DFT results

compound	symmetry	system	lab value	theory	remark	volume per atom [Å^3/atom]
zinc-blende BP	-	+1% uniaxial strain along [110]	unstrained BP (F-43m): volume 11.77 Å³/atom (diffraction)	GFN1-xTB (tight binding)	-	12.0
GeSi5C5Sn	P3m1	at 20 GPa	-	hybrid DFT (HSE06)	-	11.4
TaSi4C4Sn	P3m1	-	-	PET-OMat-S (machine-learned potential)	-	13.1
zinc-blende GaSb	F-43m	-	-	DFT (r2SCAN)	-	28.8
In₂Au₂S₃Se	C2, No. 5	-	-	DFT-PBEsol	-	23.8
RhNb₃	Pm3̄n, No. 223	+1% biaxial strain in the (111) plane	unstrained RhNb3 (Pm-3n): volume 16.73 Å³/atom (diffraction)	hybrid DFT (HSE06)	-	17.0
In₂Cu₆N	Fm3̄m, No. 225	-	-	PET-OMAD-S (machine-learned potential)	-	12.9
ZnN₂F₂	C2/m, No. 12	at 0.5 GPa	-	HSE06+D3(BJ)	-	13.8
Zr₄S₂TeSe₅	P1, No. 1	-	-	rVV10	doubtful: it relaxed to a cell whose proportions differ from the given one's by over 8%	26.3
Cs3RbAs4H4	P1	-	-	DFT (r2SCAN)	-	28.9
CuPt₄	I4/mmm, No. 139	-	-	hybrid DFT (HSE06)	-	14.5
TaCa₂N₃	C2/c, No. 15	-	-	r2SCAN+D3(BJ)-ATM	-	15.2
ZnMgSe₂	P4̄m2, No. 115	-	-	DFT (r2SCAN)	-	24.4
Sn₃Cd₂O₈	C2/m, No. 12	-	-	DFT (r2SCAN)	-	13.6
PtSi₂	Pnnm, No. 58	-	-	MACE-MPA-0 (machine-learned potential)	-	16.4
PtLuP	P6̄m2, No. 187	-	-	hybrid DFT (HSE06)	-	18.3
Hg2Sn2Bi3As	C2	-	-	DFT (r2SCAN)	-	34.8
NiWTi₂	Fm3̄m, No. 225	-	-	DFT (r2SCAN)	-	14.5
LuZnNO	Pmma, No. 51	-	-	SevenNet-l3i5 (machine-learned potential)	-	13.7
GaAsS4	I-4	at 1.5 GPa	-	DFT-PBEsol	-	21.7
NbN	Pm3̄m, No. 221	-	NbN (Fm-3m): volume 10.47 Å³/atom (diffraction)	rMS-RPBEl	-	12.8
Hg5Zn2Se7	I-4m2	-	-	SG4	-	27.0
NiInSb	F4̄3m, No. 216	-	-	BLYP	-	22.0
In3NPAs	Imm2	-	-	DFT (LDA)	-	21.7